DFT results

Ti2AgCu intermetallic (P4mm), in the Hf2AgCu lattice by DFT-LDA -> calculated band gap 0.00 eV
AsS2 (C2) by HSE06+D3(BJ) -> calculated band gap 2.36 eV
NaCdPO4 (I-4), -1.5% biaxial strain in the (100) plane by DD-RSH-CAM -> calculated band gap 7.85 eV
PbBrI (R-3m), external pressure of 3 GPa by DFT-LDA -> calculated band gap 1.49 eV
niobium molybdenum nitride (NbMoN) (P4/nmm), -2% (001) biaxial strain by WC -> calculated band gap 0.00 eV
BaSi2 (P4332), +1.5% uniaxial strain along [001], other dimensions held by GW (G0W0@r²SCAN) (remark: doubtful) -> calculated band gap 0.32 eV [measured: unstrained BaSi2 (Pnma): band gap 1.24 eV (diffuse reflectance)]
MnNi3Ga2 (P-3m1), -1.5% biaxial strain in the (0001) plane by HSE -> calculated band gap 0.00 eV
zirconium titanium tin sulfide (ZrTiSnS6) (P3m1), +2% strain along [11-20], no Poisson relaxation by TPSSh -> calculated band gap 1.07 eV